First-principles data

Crystal, Space group, Case, Method, Remark, Result, measured
CuF2, P42/mnm, +2.4% biaxial strain in the (001) plane, r2SCAN+D3(BJ)-ATM, -, density of states N(E) averaged over approximately EF ± 0.2 eV 0.207 states/eV per atom; spin polarisation near the Fermi level -100 %; largest local spin magnetic moment μ_spin 0.780 Bohr magnetons, "CuF2 (P21/c): ordered moment 0.75 μB (for Cu, at 1.9 K, by neutron diffraction, on a powder)"
tetragonal CN₂Nb₃Ru, I4mm, -, LAK, -, density of states N(E) averaged over approximately EF ± 0.2 eV 0.521 states/eV per atom, -
tetragonal C₃GePb₄, P4̄m2, -, PBE+D3(BJ), doubtful, density of states N(E) averaged over approximately EF ± 0.2 eV 0.168 states/eV per atom, -
Na2Ta2P3Cl3, Amm2, -, r2SCAN, -, density of states N(E) averaged over approximately EF ± 0.2 eV 0.334 states/eV per atom, -
orthorhombic C₂Ge₂Hf₃Sn, Pmm2, -, PBEsol, -, density of states N(E) averaged over approximately EF ± 0.2 eV 0.471 states/eV per atom, -
LaNiC2, Amm2, -, PBE, -, density of states N(E) averaged over approximately EF ± 0.2 eV 0.512 states/eV per atom; average Fermi velocity 2.943 10⁵ m/s, -
TaNbC2, P-6m2, +4.5% shear strain between [11-20] and [1-100], PBEsol, -, density of states N(E) averaged over approximately EF ± 0.2 eV 0.804 states/eV per atom; average Fermi velocity 3.438 10⁵ m/s; energy relative to the unstrained structure 11.54 meV/atom; τ_shear 7.238 GPa, -
monoclinic CoNi₂PtSi₄, Pm, under biaxial strain of +1.2% in the (001) plane, r2SCAN, -, density of states N(E) averaged over approximately EF ± 0.2 eV 0.270 states/eV per atom; energy relative to the unstrained structure 3.798 meV/atom; half-trace of the in-plane stress tensor (compression negative) 3.922 GPa, -
tetragonal AuInSn, I4mm, -, LDA, -, density of states N(E) averaged over approximately EF ± 0.2 eV 0.503 states/eV per atom, -
orthorhombic AgCu₂In₂Ni₃, Pmm2, -, PBE, -, density of states N(E) averaged over approximately EF ± 0.2 eV 0.600 states/eV per atom, -
Fe2PtPd, Pmmm, -, r2SCAN, -, density of states N(E) averaged over approximately EF ± 0.2 eV 0.592 states/eV per atom; average Fermi velocity 4.956 10⁵ m/s; spin polarisation near the Fermi level -53.69 %; largest local spin magnetic moment μ_spin 3.183 Bohr magnetons, -
Pd5B, I4/mmm, -2.4% uniaxial strain along [110], PBE, -, density of states N(E) averaged over approximately EF ± 0.2 eV 0.755 states/eV per atom; energy relative to the unstrained structure 4.673 meV/atom; tension-positive uniaxial stress -4.121 GPa, -